{"compound": "CuS", "space_group": "P-6m2", "method": "r²SCAN, from the optical spectrum", "plasma energy of the free electrons [eV]": 3.39, "experiment": "CuS (P63/mmc): plasma energy = 4.02 eV (nanostructure, Drude fit)"}
{"compound": "Li3Hg", "space_group": "P63/mmc, No. 194", "system": "wavelength: 300, thickness: 10", "method": "PBE, from the optical spectrum", "plasma energy of the free electrons [eV]": 5.67}
{"compound": "Ta2MoS6", "space_group": "P3m1, No. 156", "method": "r²SCAN, from the optical spectrum", "plasma energy of the free electrons [eV]": 3.78}
{"compound": "Ca4ZrPt2Ag2", "space_group": "I4/mmm, No. 139", "system": "wavelength: 633, thickness: 10", "method": "PBEsol, from the optical spectrum", "plasma energy of the free electrons [eV]": 3.93}
{"compound": "PtTlPb", "space_group": "F-43m, No. 216", "method": "r²SCAN, from the optical spectrum", "plasma energy of the free electrons [eV]": 6.35}
{"compound": "TiVSiC", "space_group": "P-3m1, No. 164", "method": "r²SCAN, from the optical spectrum", "plasma energy of the free electrons [eV]": 3.99}
{"compound": "BaPdAl2", "space_group": "Cmcm", "method": "r²SCAN, from the optical spectrum", "plasma energy of the free electrons [eV]": 3.88}
{"compound": "Li2ZnGa3", "space_group": "R-3m, No. 166", "method": "r²SCAN, from the optical spectrum", "plasma energy of the free electrons [eV]": 6.05}
{"compound": "KPtB", "space_group": "Cmce, No. 64", "method": "r²SCAN, from the optical spectrum", "plasma energy of the free electrons [eV]": 3.28}
{"compound": "TiBF", "space_group": "Cmcm", "method": "r²SCAN+rVV10, from the optical spectrum", "plasma energy of the free electrons [eV]": 3.28}
{"compound": "MgPtSn", "space_group": "P42/mmc, No. 131", "method": "r²SCAN, from the optical spectrum", "plasma energy of the free electrons [eV]": 5.47}
{"compound": "KZr3AsS4", "space_group": "P2/m", "method": "r²SCAN+rVV10, from the optical spectrum", "plasma energy of the free electrons [eV]": 2.73}
{"compound": "HgCd", "space_group": "P6/mmm, No. 191", "system": "wavelength: 633, thickness: 10", "method": "r²SCAN, from the optical spectrum", "plasma energy of the free electrons [eV]": 6.72}
{"compound": "NaBaNiGe", "space_group": "Cmcm, No. 63", "method": "r²SCAN, from the optical spectrum", "plasma energy of the free electrons [eV]": 2.66}
{"compound": "CuSeS", "space_group": "P213, No. 198", "system": "wavelength: 633, thickness: 200", "method": "PBEsol, from the optical spectrum", "plasma energy of the free electrons [eV]": 3.87}
{"compound": "PbPd4Te3", "space_group": "Imm2, No. 44", "method": "r²SCAN, from the optical spectrum", "plasma energy of the free electrons [eV]": 4.20}
{"compound": "Rb2Ag3BH4", "space_group": "P3, No. 143", "method": "r²SCAN+rVV10, from the optical spectrum", "plasma energy of the free electrons [eV]": 4.52}
{"compound": "LuNiGa2", "space_group": "Cmcm, No. 63", "method": "r²SCAN, from the optical spectrum", "plasma energy of the free electrons [eV]": 4.24}
{"compound": "L12 ScAl3", "method": "r²SCAN, from the optical spectrum", "plasma energy of the free electrons [eV]": 5.91}
{"compound": "YOTeBr", "space_group": "P4/nmm", "method": "r²SCAN+rVV10, from the optical spectrum", "plasma energy of the free electrons [eV]": 3.72}
{"compound": "AgSn5Sb3P", "space_group": "R3m, No. 160", "system": "wavelength: 633, thickness: 10", "method": "r²SCAN, from the optical spectrum", "plasma energy of the free electrons [eV]": 4.58}
{"compound": "TaNbS6", "space_group": "Pm", "system": "wavelength: 633, thickness: 10", "method": "r²SCAN, from the optical spectrum", "plasma energy of the free electrons [eV]": 3.92}
{"compound": "BaIn2P", "space_group": "P4/nmm, No. 129", "system": "wavelength: 633, thickness: 10", "method": "r²SCAN, from the optical spectrum", "plasma energy of the free electrons [eV]": 3.79}
{"compound": "Li2CaBi2", "space_group": "I4/mmm, No. 139", "system": "wavelength: 633, thickness: 10", "method": "r²SCAN, from the optical spectrum", "plasma energy of the free electrons [eV]": 4.96}